At the r²SCAN level, BaFeSb2O6 in R3 shows a maximum spin magnetic moment on a single atom of 3.642 μ_B. According to r²SCAN+D3(BJ), niobium diselenide in P63/mmc (-3% uniaxial strain along [1-100]) has an electronic DOS in a window of about ±0.4 eV centered on the Fermi energy of 0.580 states/eV per atom, a strain energy per atom of 8.267 meV/atom and a stress along the uniaxial loading direction (positive for tension) of -4.162 GPa. According to PBEsol+DMFT, Co3Ni in P-6m2 (-0.5% biaxial strain in the (0001) plane) has a largest persistent d-electron local moment in the paramagnet of 0.754 μ_B, a largest unscreened (instantaneous) d-shell local moment of 1.607 μ_B and a m*/m_band of 2.100. At the HSE level, Li3In in I4/mmm shows a bulk modulus of 25 GPa. According to PET-OMat-S (machine-learned potential), UIrSn2 in Immm has a frequency of the lowest Γ-point optical mode (negative values denote imaginary frequencies) of -29.86 cm^-1. According to rev-vdW-DF2, MoSnPtS6 in P3m1 has a volume per atom of 19.8 A^3/atom. According to r²SCANh, Cu4Hg2SnGeSe8 in Amm2 has a calculated energy gap of 0.30 eV. At the HSE level, InGaAl4Sb2As4 in C2/m (remark: doubtful: it includes the strain energy of another functional's geometry) shows an E_form of -0.11 eV per atom. According to DFT-LDA, MgAl2SnO6 in P-3m1 (remark: doubtful: it includes the strain energy of another functional's geometry) has an E_form of -2.73 eV per atom. At the r²SCAN level, Mn6Te5S in R3 (+0.8% uniaxial strain along [11-20]) shows a volume per atom of 23.3 A^3/atom. According to SCAN, molybdenum trichloride in Pm-3m (at 1 GPa) has an electronic DOS in a window of about ±0.2 eV centered on the Fermi energy of 1.113 states/eV per atom and a Fermi-surface average of vF of 3.704 10⁵ m/s. According to PET-OMAD-S (machine-learned potential), Pb2Cd2SnS5 in I4mm (-0.5% biaxial strain in the (110) plane) has a volume per atom of 22.9 A^3/atom. According to N12, TiRh in Pmma has a volume per atom of 14.5 A^3/atom. In the lab, TiRh (P4/mmm) shows a volume of 14.95 Å³/atom (diffraction). According to SevenNet-l3i5 (machine-learned potential), CsAlS2 in C2/c has an E_form of -1.36 eV per atom. At the GGA-PBEsol level, PdPt5Ge3 in Amm2 shows a unit-cell parameter a of 3.535 Å, a b-axis length of 11.56 Å, a c of 6.675 Å, a mass density of 15.83 g/cc and a mean nearest-neighbour distance of 2.496 Å. According to r²SCAN+D3(BJ)-ATM, C4H10N2O4 in Pccn has a volume per atom of 8.4 A^3/atom. When it is measured, the volume is 8.60 Å³/atom (293 K, diffraction).